{"compound": "Pd", "method": "r²SCAN", "direction-averaged ω_p [eV]": 7.281, "direction-averaged ρλ [10⁻¹⁶ Ω m²]": 4.468, "measured": "plasma energy = 5.46 eV (Drude fit by eye to infrared optical constants)"}